hybrid DFT (HSE06) gives monoclinic AlBN2 in Cm (+0.5% biaxial strain in the (100) plane) a calculated band gap of 4.17 eV.
DFT-PBEsol predicts that Mg2LaYZn4In2 in C222 has a calculated band gap of 0.00 eV.
hybrid DFT (HSE06) gives orthorhombic Ir5Tl in Cmmm (on the lattice of Pt5Tl) a calculated band gap of 0.00 eV.
HISS predicts that cubic MnGa in P2_13 (on the lattice of MnSi) has a calculated band gap of 0.00 eV.
In experiments on GeTe (R3m), the optical gap is 0.8 eV (crystalline, approximate absorption edge, probably Burstein-shifted above the true gap). evGW0@PBEsol predicts that α-GeTe in R3m has a calculated band gap of 0.84 eV.
As measured, NaInS1.5Se0.5 (alloy, R-3m) has a band gap of 2.89 eV (optical reflectance). DFT (r2SCAN) gives monoclinic Na2In2S3Se in C2 a calculated band gap of 2.36 eV.
hybrid DFT (HSE06) predicts that monoclinic SnCdS2 in C2 has a calculated band gap of 1.04 eV.
MN15 predicts that cubic NaCaBi in F-43m has a calculated band gap of 2.29 eV.
Experimentally, unstrained ZnS (cubic, F-43m) has a band gap of 3.8 eV (single crystal). evGW0@PBEsol predicts that trigonal zinc monosulfide in P3m1 (+3.6% shear strain between [0001] and [1-100]) has a calculated band gap of 3.47 eV.
BEEF-vdW gives ZnAsS in Pmn21 (remark: doubtful: it relaxed to a cell whose proportions differ from the given one's by over 8%) a calculated band gap of 0.00 eV.
Experimentally, PbHfO3 (perovskite, Pbam) has a band gap of 3.4 eV (optical measurement). DFT (LDA) gives rhombohedral lead hafnium oxide in R3c a calculated band gap of 2.94 eV.
Measurements on Cs3Bi2Br9 (P-3m1) find an optical gap of 2.62 eV (powder, absorption edge). GW (G₀W₀@r²SCAN) predicts that Cs3Bi2Br9 in P-3m1 has a calculated band gap of 4.21 eV.
DFT (LDA) gives monoclinic W3SiGe5 in C2 (+3.6% shear strain between [001] and [010]) a calculated band gap of 0.00 eV.
DFT (r2SCAN) predicts that hexagonal Sc2TiB6 in P6/mmm has a calculated band gap of 0.00 eV.
hybrid DFT (HSE06) gives rhombohedral Mg2CdZnO4 in R-3m (at 15 GPa) a calculated band gap of 3.84 eV.
WC gives trigonal Ta2WMoP4 in P3m1 a calculated band gap of 0.00 eV.
hybrid DFT (HSE06) predicts that BeCd2Te3 in P3m1 (-1.2% biaxial strain in the (0001) plane) has a calculated band gap of 1.85 eV.
As measured, unstrained In2O3 (Ia-3) has an optical gap of 3.7 eV (roughly, the onset of strong absorption, above a weak onset, at an unstated temperature). HSE12s gives bixbyite In2O3 in Ia-3 (+2.4% biaxial strain in the (001) plane, other dimensions held) a calculated band gap of 2.59 eV.
hybrid DFT (HSE06) predicts that CuInSO in C2/m has a calculated band gap of 1.75 eV.
hybrid DFT (HSE06) gives orthorhombic HfV3C4 in Pmm2 a calculated band gap of 0.00 eV.
Experiment gives unstrained ZnGeAs2 (I-42d) a band gap of 1.15 eV. DFT (r2SCAN) gives chalcopyrite zinc germanium diarsenide (-3% uniaxial strain along [100]) a calculated band gap of 0.57 eV.
Experimentally, unstrained C (diamond, Fd-3m) has a band gap of 5.6 eV (0 K). hybrid DFT (HSE06) gives C in Fd-3m (-1.2% uniaxial strain along [111]) a calculated band gap of 5.39 eV.
SG4 predicts that cubic Y3ScO in Pm-3m has a calculated band gap of 0.00 eV.
WC predicts that hexagonal Sc2S in P6_3/mmc (on the lattice of Sc2Se) has a calculated band gap of 0.00 eV.